Computed values

Task: estimate the DFT-LDA result for NiO in No. 225 (-1.6% (110) biaxial strain) (remark: not the ground state).
Answer: net magnetic moment μ 0.0 μB/atom

Q: What does HSE06 hybrid DFT give for Ba2SnRuO6 in No. 123?
A: The net magnetic moment μ is 0.2 μB/atom.

Q: What does DFT-LDA give for YVAs2 in No. 123 (+1.5% (001) biaxial strain)?
A: The net magnetic moment μ is 0.0 μB/atom.

Task: estimate the DFT (PBEsol) result for Hf2VN3 in No. 71 (in the ferromagnetic phase).
Answer: net magnetic moment μ 0.2 μB/atom

Task: estimate the vdW-DF-C09 result for ilmenite TiFeO3 (+1% (0001) biaxial strain).
Answer: net magnetic moment μ 0.8 μB/atom

Task: estimate the r2SCAN meta-GGA result for MnS in No. 166 (uniaxially strained by +1.6% along [0001]).
Answer: net magnetic moment μ 0.0 μB/atom

Task: estimate the PBE+U result for ordered MnZr0.5Ti0.5O3 in No. 146.
Answer: net magnetic moment μ 0.0 μB/atom

Task: estimate the r2SCAN meta-GGA result for Fe2CuNi5 in No. 47 (+1% (001) biaxial strain).
Answer: net magnetic moment μ 1.2 μB/atom

Q: What does DFT (PBE) give for Heusler TiCo2Mn in No. 225?
A: The net magnetic moment μ is 1.2 μB/atom.

Q: What does DFT (PBE) give for PdFe2 in No. 69?
A: The net magnetic moment μ is 1.9 μB/atom.

Task: estimate the PBEsol+D3(BJ) result for CeB6 in No. 221 (uniaxially strained by -0.5% along [111]).
Answer: net magnetic moment μ 0.1 μB/atom

Task: estimate the DFT (PBE) result for Mo4GaSe4S4 in No. 8.
Answer: net magnetic moment μ 0.1 μB/atom

Task: estimate the r2SCAN meta-GGA result for Ba2Mn3As2O2 in I4/mmm (remark: not the ground state).
Answer: net magnetic moment μ 1.1 μB/atom

Q: What does DFT (PBEsol) give for cubic LaCoO3 (pressurized to 3 GPa)?
A: The net magnetic moment μ is 0.3 μB/atom.
Experimentally, LaCoO3 (phase not stated) has a saturation moment per atom of 0.14 μB (epitaxial film under tensile strain).

Task: estimate the DFT (PBE) result for Lu3Fe3Ga8 in No. 71.
Answer: net magnetic moment μ 0.4 μB/atom

Q: What does DFT (PBEsol) give for VSnS4 in No. 65?
A: The net magnetic moment μ is 0.2 μB/atom.

Task: estimate the PW91 result for ordered Ta0.5Nb0.5Co2 in No. 164 (+2% (0001) biaxial strain).
Answer: net magnetic moment μ 0.4 μB/atom

Task: estimate the DFT-LDA result for Fe2IrPd2Ni3 in Pmm2.
Answer: net magnetic moment μ 1.1 μB/atom

Task: estimate the DFT (PBE) result for MnNi6Al in No. 123.
Answer: net magnetic moment μ 0.7 μB/atom
In the lab, MnNi6Al (alloy, Pm-3m) shows a saturation moment per atom of 0.4662 μB (vibrating sample magnetometer down to 4.2 K).

Q: What does PBE+U give for Gd2RuAg3 in P63/mmc?
A: The net magnetic moment μ is 2.4 μB/atom.

Task: estimate the HSE06 hybrid DFT result for a 2D sheet of VS2.
Answer: net magnetic moment μ 0.3 μB/atom

Task: estimate the DFT (PBEsol) result for Ba2PrSbO6 in No. 225 (+2.4% (110) biaxial strain).
Answer: net magnetic moment μ 0.2 μB/atom

Task: estimate the SCAN result for Mn2FeCo in No. 123 (+2% [001] uniaxial strain, lateral dimensions fixed).
Answer: net magnetic moment μ 1.8 μB/atom

Q: What does DFT (PBE) give for MnPBr in No. 29 (in the ferromagnetic phase)?
A: The net magnetic moment μ is 0.3 μB/atom.

Q: What does DFT (PBEsol) give for hcp Co (-1.2% (0001) biaxial strain)?
A: The net magnetic moment μ is 1.6 μB/atom.
Measurements on unstrained Co (P63/mmc) find a saturation moment per atom of 1.716 μB (extrapolated to 0 K).

Q: What does PW91 give for Mo6CoIr in No. 200 (-0.75% (111) biaxial strain)?
A: The net magnetic moment μ is 0.2 μB/atom.

Q: What does DFT (PBEsol) give for CuZr in Pm-3m (remark: doubtful)?
A: The net magnetic moment μ is 0.1 μB/atom.

Task: estimate the SCAN result for NbMo2CrN4 in No. 10.
Answer: net magnetic moment μ 0.0 μB/atom

Q: What does DFT (PBE) give for MoReS3Te in P3m1?
A: The net magnetic moment μ is 0.0 μB/atom.

Task: estimate the DFT (PBE) result for L10 NiFe in No. 123.
Answer: net magnetic moment μ 1.6 μB/atom
Experimentally, Fe0.5Ni0.5 (alloy, Fm-3m) has a saturation moment per atom of 1.56 μB (single crystal, 300 K, disordered, volume magnetization).

Q: What does r²SCAN+rVV10 give for VSnSe4 in P3m1 (-3% biaxial strain in the (0001) plane)?
A: The net magnetic moment μ is 0.2 μB/atom.

Q: What does DFT (PBE) give for Fe3Co5B4 in No. 38 (uniaxially strained by +1% along [010])?
A: The net magnetic moment μ is 0.9 μB/atom.